When Ga7Te10 (R32) is measured, the formation enthalpy is -958 kJ/mol (relying on a tabulated enthalpy of Ga₂Te₃, at 298 K, by the electromotive force method). Ga7Te10 (R32) was studied in DFT (LDA) (remark: doubtful: it includes the strain energy of another functional's geometry), where its formation enthalpy equals -0.30 eV per atom.